DFT results

We ran DFT (r2SCAN) on RbAgO (space group I4/mmm) and found that its formation energy is -0.86 eV per atom.
We ran DFT (r2SCAN) on Zr3Ta2Si3C (space group P63/mcm) and found that its formation energy is -0.90 eV per atom.
We ran DFT (r2SCAN) on ScP3O9 (space group R32) and found that its formation energy is -2.67 eV per atom.
We ran r²SCAN+D4 on PClF2 (space group P21/c) and found that its formation energy is -1.93 eV per atom.
We ran DFT (r2SCAN) on LuCo2 (space group P63/mmc) and found that its formation energy is -0.20 eV per atom.
When Cs2TiS3 (space group Cmcm) is calculated with DFT-PBE, the formation energy is -1.41 eV per atom.
We ran DFT (r2SCAN) on PtIn2Te4 (space group I4/m) and found that its formation energy is -0.41 eV per atom.
When ThSn2O4 (space group I4/mmm) is calculated with DFT (r2SCAN), the formation energy is -2.53 eV per atom.
When KPt2Te3 (space group R-3m) is calculated with DFT (r2SCAN), the formation energy is -0.68 eV per atom.
We ran DFT (r2SCAN) on CuCr2Te2SeCl (space group Ima2) and found that its formation energy is -0.62 eV per atom.
We ran r²SCAN+U on MnTaO3F (space group Cc) and found that its formation energy is -2.90 eV per atom.
When CsNaTiO3 (space group Cmcm) is calculated with r²SCAN+rVV10, the formation energy is -2.70 eV per atom.
We ran r²SCAN+rVV10 on YbOCl (space group R-3m) and found that its formation energy is -3.15 eV per atom. When YbOCl (R-3m) is measured, the formation enthalpy is -954.6 kJ/mol (powder, 298 K, oxide melt drop solution calorimetry).
We ran r²SCAN+rVV10 on TmCrTeO6 (space group P-31c) and found that its formation energy is -2.44 eV per atom.
We ran DFT-PBE on Cs2PtCr2S4 (space group Fmmm) and found that its formation energy is -0.80 eV per atom.
We ran DFT (r2SCAN) on NpCu2Si2 (space group I4/mmm) and found that its formation energy is -0.51 eV per atom.
When NaMnTe2 (space group Pc) is calculated with DFT (r2SCAN), the formation energy is -0.59 eV per atom.
When AuBe5-type ZrNi5 (space group F-43m) is calculated with DFT (r2SCAN), the formation energy is -0.30 eV per atom. Measurements on it find a formation enthalpy of -210 kJ/mol.
When FeNiSi2 (space group R3) is calculated with DFT (r2SCAN), the formation energy is -0.39 eV per atom.
We ran r²SCAN+rVV10 on Na2Al2As2O7 (space group P-3m1) and found that its formation energy is -2.29 eV per atom.
We ran DFT (r2SCAN) on CsAgCl2 (space group Cmce) and found that its formation energy is -1.44 eV per atom.
We ran r²SCAN+rVV10 on ErBi2O4Br (space group P4/mmm) and found that its formation energy is -2.25 eV per atom.
When Na2Nb4O11 (space group P1) is calculated with r²SCANh, the formation energy is -2.80 eV per atom.
When BeTiN2 (space group P3m1) is calculated with DFT (r2SCAN), the formation energy is -1.43 eV per atom.
When NaTl3Mo2O8 (space group P-3m1) is calculated with DFT (r2SCAN), the formation energy is -1.82 eV per atom.
We ran DFT-PBE on Ba3MgBi2 (space group I4/mmm) and found that its formation energy is -0.67 eV per atom.
When BaS3 (space group P-421m) is calculated with DFT (r2SCAN), the formation energy is -1.28 eV per atom.
When BaLaCoPtO6 (space group R-3) is calculated with r²SCAN+U, the formation energy is -2.14 eV per atom.
We ran PBE+U on NiMn4Fe3O8 (space group R-3) and found that its formation energy is -1.69 eV per atom.
We ran DFT (r2SCAN) on Ti3Pt4 (space group R-3) and found that its formation energy is -0.96 eV per atom.
We ran DFT (r2SCAN) on CsGa4As3Se2 (space group P-4m2) and found that its formation energy is -0.70 eV per atom.
We ran DFT (r2SCAN) on LiCuCr2O6 (space group R3) and found that its formation energy is -1.79 eV per atom.